DFT results

CoPt2NiSi2 (space group R3m) (at 5 GPa) was studied in DFT-PBEsol, where its mean density of states in a window of roughly ±0.2 eV centred on EF equals 0.319 states/eV per atom.
Within DFT (LDA), mitrofanovite Pt3Te4 (ε_biax = +3% in the (0001) plane, all other strains zero) is found to have a mean density of states in a window of roughly ±0.2 eV centred on EF of 0.358 states/eV per atom.
Within DFT (LDA), TiNbO4 (space group Cmmm) (strained +1.5% in shear between [001] and [010]) is found to have a mean density of states in a window of roughly ±0.2 eV centred on EF of 0.562 states/eV per atom.
Within AM05, bcc Ag is found to have a mean density of states in a window of roughly ±0.2 eV centred on EF of 0.287 states/eV per atom and a mean carrier speed at the Fermi energy of 13.59 10⁵ m/s.
Within TPSS, W3Ta5 (space group P2/m) is found to have a mean density of states in a window of roughly ±0.2 eV centred on EF of 0.772 states/eV per atom.
MnRhCd2 (space group Fm-3m) was studied in DFT-r2SCAN, where its mean density of states in a window of roughly ±0.2 eV centred on EF equals 0.589 states/eV per atom, its mean carrier speed at the Fermi energy equals 5.702 10⁵ m/s, its spin polarisation in the vicinity of the Fermi level equals -24.21 % and its maximum spin magnetic moment on a single atom equals 4.112 μB.
NbWC (space group P3m1) (uniaxial [11-20] strain of +1%) was studied in DFT-PBEsol, where its mean density of states in a window of roughly ±0.2 eV centred on EF equals 0.355 states/eV per atom, its mean carrier speed at the Fermi energy equals 6.327 10⁵ m/s, its strain energy per atom equals 1.665 meV/atom and its uniaxial stress σ (positive in tension) equals 4.265 GPa.
ReSeTe (space group P-6m2) was studied in LDA (VWN), where its mean density of states in a window of roughly ±0.2 eV centred on EF equals 0.983 states/eV per atom.
MnFe2Ni3 (space group P2/m) was studied in DFT-PBEsol, where its mean density of states in a window of roughly ±0.2 eV centred on EF equals 0.780 states/eV per atom, its spin polarisation in the vicinity of the Fermi level equals -32.37 % and its maximum spin magnetic moment on a single atom equals 3.238 μB.
SrPd2Ge2 (space group I4/mmm) (lattice fixed to that of SrNi2Ge2) was studied in optB88-vdW, where its mean density of states in a window of roughly ±0.2 eV centred on EF equals 0.602 states/eV per atom.
Within DFT-PBE, Ta (space group Fm-3m) is found to have a mean density of states in a window of roughly ±0.2 eV centred on EF of 1.197 states/eV per atom and a mean carrier speed at the Fermi energy of 5.710 10⁵ m/s.
alpha-SnO (space group P4/nmm) was studied in DFT (LDA), where its mean density of states in a window of roughly ±0.2 eV centred on EF equals 0.049 states/eV per atom.
NbCrCSi (space group R3m) (at 6 GPa) was studied in DFT (LDA), where its mean density of states in a window of roughly ±0.2 eV centred on EF equals 0.981 states/eV per atom, its mean carrier speed at the Fermi energy equals 2.542 10⁵ m/s and its maximum spin magnetic moment on a single atom equals 0.000 μB.
Within DFT-r2SCAN, δ2-MoN (+1% isotropic strain within the (0001) plane) is found to have a mean density of states in a window of roughly ±0.2 eV centred on EF of 0.441 states/eV per atom and a mean carrier speed at the Fermi energy of 7.234 10⁵ m/s.
Within rev-vdW-DF2, ReCl6 (space group R-3) (-3% axial strain along [0001] at fixed cross-section) is found to have a mean density of states in a window of roughly ±0.2 eV centred on EF of 0.608 states/eV per atom, a spin polarisation in the vicinity of the Fermi level of 65.20 %, a maximum spin magnetic moment on a single atom of 0.770 μB, a strain energy per atom of 3.745 meV/atom and a uniaxial stress σ (positive in tension) of -1.475 GPa.
As measured, Fe (Im-3m) has an ordered moment of 2.2 μB (for Fe, neutron scattering). Within DFT-PBE, Fe (space group Im-3m) (Fmmm input geometry) is found to have a mean density of states in a window of roughly ±0.2 eV centred on EF of 0.917 states/eV per atom, a mean carrier speed at the Fermi energy of 4.389 10⁵ m/s, a spin polarisation in the vicinity of the Fermi level of 41.31 % and a maximum spin magnetic moment on a single atom of 2.078 μB.
Within LAK, HfCoNi2Si4 (space group Pm) (+1% uniaxial strain along [100]) is found to have a mean density of states in a window of roughly ±0.2 eV centred on EF of 0.401 states/eV per atom.
Within DFT-r2SCAN, NaTl-type LiZn is found to have a mean density of states in a window of roughly ±0.2 eV centred on EF of 0.293 states/eV per atom and a mean carrier speed at the Fermi energy of 10.61 10⁵ m/s.
Within DFT (LDA), MgZn (space group Pm-3m) (lattice fixed to that of AgZn) is found to have a mean density of states in a window of roughly ±0.2 eV centred on EF of 0.282 states/eV per atom and a mean carrier speed at the Fermi energy of 12.63 10⁵ m/s.
Mn2HgCd (space group Fm-3m) was studied in DFT-PBE, where its mean density of states in a window of roughly ±0.2 eV centred on EF equals 0.575 states/eV per atom, its mean carrier speed at the Fermi energy equals 4.112 10⁵ m/s and its maximum spin magnetic moment on a single atom equals 3.766 μB.
Within DFT-PBEsol, NbSi4C3Ge2 (space group P3m1) (at a pressure of 3 GPa) is found to have a mean density of states in a window of roughly ±0.2 eV centred on EF of 0.379 states/eV per atom.
Ni2Al (space group P-3m1) (uniaxial [11-20] strain of +4.5%) was studied in DFT (LDA), where its mean density of states in a window of roughly ±0.2 eV centred on EF equals 0.480 states/eV per atom, its strain energy per atom equals 4.358 meV/atom and its uniaxial stress σ (positive in tension) equals 5.237 GPa.
gamma-TiAl (space group P4/mmm) (+1.2% biaxial strain in the (100) plane) was studied in DFT-PBE, where its mean density of states in a window of roughly ±0.2 eV centred on EF equals 0.915 states/eV per atom, its mean carrier speed at the Fermi energy equals 3.673 10⁵ m/s, its strain energy per atom equals 2.627 meV/atom and its average in-plane stress (tensile positive) equals 2.515 GPa.
Within DFT (LDA), CoPt2PdSi4 (space group Pm) is found to have a mean density of states in a window of roughly ±0.2 eV centred on EF of 0.286 states/eV per atom.